Simulation summary

With DD-RSH-CAM, we obtain for Ba2GaTaO6 (Fm-3m) a theoretical Eg^dir of 6.523 eV.
With HSE06, we obtain for Br4 Ti2 Zn1 (C2/m) a theoretical Eg^dir of 0.748 eV.
Calculations on Mg2C3 (Pnnm) (at 6 GPa) with HSE06 yield a theoretical Eg^dir of 3.555 eV, a hole conductivity effective mass (directional harmonic mean) of 1.160 m_0 and a median of the energy distribution of optical transitions of 6.090 eV.
With MS2, we obtain for Lu1 O2 Rb1 (R-3m) a theoretical Eg^dir of 3.881 eV.
With LDA, we obtain for Ba2 Ca1 Se3 (P-3m1) a theoretical Eg^dir of 2.157 eV.
Calculations on Cd5HgS3TeSe2 (Cm) (-1.6% biaxial strain in the (001) plane) with GW (G₀W₀@r2SCAN) yield a theoretical Eg^dir of 1.068 eV.
With DD-RSH-CAM, we obtain for Br1 Cl1 F1 Ge1 H3 (Pnma) a theoretical Eg^dir of 6.450 eV.
With GW (G₀W₀@PBE), we obtain for Ba2TlPCl2 (P-6m2) a theoretical Eg^dir of 1.443 eV.
Calculations on C7H8S (P21) (external pressure of 4 GPa) with DD-r2SCANH yield a theoretical Eg^dir of 5.756 eV.
Calculations on chalcopyrite CdSnP2 (I-42d) (-3% biaxial strain in the (001) plane) with HSEsol yield a theoretical Eg^dir of 1.177 eV. When unstrained CdSnP2 (chalcopyrite, I-42d) is measured, the band gap is 1.17 eV.
With LDA, we obtain for MgAl2GeN4 (I-42m) a theoretical Eg^dir of 3.425 eV.
With r2SCANh, we obtain for BaZnO2 (P3121) a theoretical Eg^dir of 3.713 eV.
Calculations on C2 N2 S2 Se1 (Pnma) (under biaxial strain of +1.2% in the (001) plane) with HSE06+D3(BJ) yield a theoretical Eg^dir of 3.478 eV.
With AM05, we obtain for Al1 Br4 Cu1 (I-4) (in the CuGaBr4 lattice) a theoretical Eg^dir of 2.831 eV. In the lab, unstrained Al1 Br4 Cu1 (P-42c) shows an optical gap of 4.39 eV (powder, diffuse reflectance onset).
With HSE12s, we obtain for C8H18N2Te4 (C2/m) a theoretical Eg^dir of 1.720 eV.
With B1WC, we obtain for SnClI3 (P63mc) a theoretical Eg^dir of 2.733 eV.
Calculations on O6 Th1 Ti1 Zr1 (Cm) (+1.6% strain along [100], no Poisson relaxation) with r2SCAN+rVV10 yield a theoretical Eg^dir of 3.786 eV.
Calculations on Hg1 In4 P4 S1 (R3m) with r²SCAN yield a theoretical Eg^dir of 0.758 eV.
With r²SCAN, we obtain for Nb2 O11 Sr1 Ta2 (Cm) a theoretical Eg^dir of 3.774 eV.
Calculations on Al2 As1 Ga3 P4 (R3m) with HSE06 yield a theoretical Eg^dir of 2.414 eV.
Calculations on Ga3 S1 Se2 (P3m1) (under biaxial strain of -1.5% in the (0001) plane) with MS2 yield a theoretical Eg^dir of 1.871 eV.
With mBEEF, we obtain for Ag1 As1 Cu2 S3 Se1 (Cm) a theoretical Eg^dir of 0.183 eV.
Calculations on Hf3TiO8 (R-3m) with HSE06 yield a theoretical Eg^dir of 3.676 eV.
With HSE03, we obtain for As3 B2 In2 P1 (Cm) (under biaxial strain of +0.75% in the (010) plane) a theoretical Eg^dir of 0.270 eV.
Calculations on Ga2 Mg3 O6 (R3m) with GW (G₀W₀@HSE06) yield a theoretical Eg^dir of 5.199 eV.
Calculations on Be1 Se5 Zn4 (I-4) with HSE06 yield a theoretical Eg^dir of 2.822 eV and a hole conductivity effective mass (directional harmonic mean) of 0.316 m_0.
Calculations on Ag2 Se2 Sn1 Te1 (Cmc21) (external pressure of 1.5 GPa) with PBE0-1/3 yield a theoretical Eg^dir of 2.140 eV.
With LDA, we obtain for C12H8AuN5O3 (C2) a theoretical Eg^dir of 1.149 eV.
With optB88-vdW, we obtain for TiSi3O8 (P2/m) (+1% biaxial strain in the (001) plane) a theoretical Eg^dir of 1.216 eV.
Calculations on Cd7 S1 Te6 (I-4m2) (in the Hg7STe6 lattice) with PBEsol yield a theoretical Eg^dir of 0.543 eV.
With HSE12, we obtain for Mg2TiO4 (Imma) a theoretical Eg^dir of 5.707 eV.
With rev-vdW-DF2, we obtain for Ag2 O4 Zn1 (I41/a) a theoretical Eg^dir of 0.894 eV.